Calculated properties

Task: estimate the DFT (PBEsol) result for cadmium silicon phosphide chalcopyrite (+1.5% strain applied along the [100] axis).
Answer: average volume per atom 21.0 Å3/atom

Task: estimate the PET-MAD-S 1.6 (machine-learned potential) result for RaAuSeF (#129) (-1.5% (110) biaxial strain).
Answer: min. optical phonon freq. at Γ (imag. as negative) -57.91 cm^-1

Task: estimate the AM05 result for B1 titanium monocarbide (+1.5% strain applied along the [001] axis).
Answer: ρ0λ within the basal plane 23.33 10⁻¹⁶ Ω m², product of resistivity and electron mean free path along the c direction 23.03 10⁻¹⁶ Ω m², strain energy 3.172 meV atom⁻¹ and uniaxial stress (tension positive) 6.954 GPa

Task: estimate the DFT (r2SCAN) result for MgAl₂Se₄ (#121) (-1.5% (001) biaxial strain) (remark: without LO-TO splitting).
Answer: highest optical phonon frequency at Γ 429 cm^-1

Q: What does hybrid DFT (HSE06) give for Mg2CdZn2Se5 (R3m) (on the lattice of Mg2CdZn2S5) (remark: without LO-TO splitting)?
A: The highest optical phonon frequency at Γ is 387 cm^-1.

Q: What does DFT (r2SCAN) give for Hg₃HfTi₂N₆ (#12) (remark: without LO-TO splitting)?
A: The highest optical phonon frequency at Γ is 746 cm^-1.

Q: What does DFT (r2SCAN) give for BaCuSn (#194)?
A: The N(E) within ~0.2 eV of EF is 0.777 states/eV per atom, the polycrystalline shear modulus in the Voigt-Reuss-Hill approximation is 17.44 GPa, the VRH Young's modulus is 46.16 GPa, the elastic stiffness constant C11 is 72.83 GPa, the elastic stiffness constant C12 is 49.43 GPa and the elastic stiffness constant C13 is 22.58 GPa.

Task: estimate the EAM (force field) result for ordered W₁.₅Mo₁.₅Pt (#115) (remark: without LO-TO splitting).
Answer: highest optical phonon frequency at Γ 181 cm^-1

Task: estimate the GW (G0W0@PBEsol) result for NiAs-type BaO (P63/mmc) (started as P63/mmc).
Answer: calculated E_gap 3.70 eV
In the lab, BaO (rocksalt, Fm-3m) shows a band gap of 4.0 eV.

Q: What does DFT (LDA) give for Sc₂TiGeO₇ (#8)?
A: The average volume per atom is 12.3 Å3/atom.

Task: estimate the hybrid DFT (HSE06) result for ordered MgS₀.₂₅Te₀.₇₅ (#160).
Answer: enthalpy of formation -1.12 eV atom⁻¹

Task: estimate the DFT (PBEsol) result for Mg2Co3Ga (R-3m) (remark: without LO-TO splitting).
Answer: highest optical phonon frequency at Γ 345 cm^-1

Task: estimate the r²SCAN-L result for LiH₃SO (#12).
Answer: me* 0.54 m0

Task: estimate the OFR2 result for ordered In₀.₂Al₀.₈P (#160) (under 3 GPa pressure).
Answer: calculated lowest direct bandgap 2.249 eV

Q: What does hybrid DFT (HSE06) give for Ba₆Sr₂MgCa₃ (#44)?
A: The average volume per atom is 54.1 Å3/atom.

Task: estimate the rev-vdW-DF2 result for CdI2-type hafnium diselenide (-1% strain applied along the [0001] axis).
Answer: calculated lowest direct bandgap 1.375 eV
In the lab, unstrained HfSe2 (1T, P-3m1) shows a smallest direct gap of 2.02 eV (reflectivity).

Task: estimate the hybrid DFT (HSE06) result for Ba2TaO4 (I4/mmm).
Answer: N(E) within ~0.2 eV of EF 0.240 states/eV per atom, polycrystalline shear modulus in the Voigt-Reuss-Hill approximation 51.72 GPa, VRH Young's modulus 135.0 GPa, elastic stiffness constant C11 214.4 GPa, elastic stiffness constant C12 52.81 GPa and elastic stiffness constant C13 77.87 GPa

Task: estimate the MACE-MPA-0 (machine-learned potential) result for CaBi₂HfO₆ (#146).
Answer: elastic stiffness constant C44 32.50 GPa, Poisson's ratio (Voigt–Reuss–Hill average) 0.341, aggregate compressional wave velocity VP 3.952 km/s, transverse acoustic velocity vT in polycrystalline form 1.943 km/s and Debye temperature from elastic constants 261.3 K

Q: What does DFT (PBEsol) give for Ba₃SrTa₂S₉ (#164)?
A: The calculated lowest direct bandgap is 0.599 eV.

Task: estimate the hybrid DFT (HSE06) result for wolframite-type InVO4 (P2/c).
Answer: enthalpy of formation -2.07 eV atom⁻¹

Q: What does PBEsol+DMFT give for TiCrN (#129)?
A: The largest screened d-shell local moment in the paramagnetic phase is 0.246 μB, the max. instantaneous d moment is 1.952 μB and the mass enhancement m*/m is 1.280.

Q: What does SOGGA11-X give for SrAgO2 (C2/m) (+2.4% uniaxial strain along [001])?
A: The calculated lowest direct bandgap is 3.426 eV.

Q: What does DFT (PBEsol) give for Zn7Se2Te5 (C2/m)?
A: The N(E) within ~0.4 eV of EF is 0.225 states/eV per atom.

Q: What does PET-MAD-S 1.6 (machine-learned potential) give for LiAgAl2Te4 (I-4)?
A: The polycrystalline shear modulus in the Voigt-Reuss-Hill approximation is 16.23 GPa, the VRH Young's modulus is 42.41 GPa, the elastic stiffness constant C11 is 50.46 GPa, the elastic stiffness constant C12 is 28.79 GPa, the elastic stiffness constant C13 is 30.26 GPa and the elastic stiffness constant C33 is 49.33 GPa.